PET-OMAD-S (machine-learned potential) predicts that trisilver phosphate [P-3m1] (-0.5% [11-20] uniaxial strain) has a mean atomic volume of 13.5 Å³ per atom. Experiment gives unstrained Ag3PO4 (P-43n) a volume of 13.68 Å³/atom (diffraction).

rVV10 predicts that ordered Cd0.75Hg0.25S0.5Se0.5 [R3m] (under biaxial strain of +3% in the (10-10) plane, other dimensions fixed) has a calculated electronic band gap of 0.00 eV.

PET-OMat-S (machine-learned potential) gives CuHg2BS4 [I-4] a mean atomic volume of 19.7 Å³ per atom.

r2SCAN gives CuAl2Se3I [Cm] a min. optical phonon freq. at Γ (imag. as negative) of 41.00 cm-1, a relative permittivity εr (electronic contribution, averaged over directions) of 5.791 and a n_avg (long-wavelength limit, mean over directions) of 2.406.

M11 gives silver indium ditelluride [I-42d] (-1.6% (100) biaxial strain) a calculated electronic band gap of 5.06 eV. In experiments on unstrained AgInTe2 (I-42d), the band gap is 0.99 eV (300 K, indirect, absorption).

LC-ωPBE predicts that GeBiF5 [C2/c] has a calculated Eg^dir of 9.078 eV.

PBEsol predicts that BeHg2MgTe4 [I-4] has a formation enthalpy of -0.35 eV/atom.

WC predicts that TaNbW2C3 [R3m] has a density of states within about 0.2 eV of the Fermi energy of 0.435 states/eV per atom.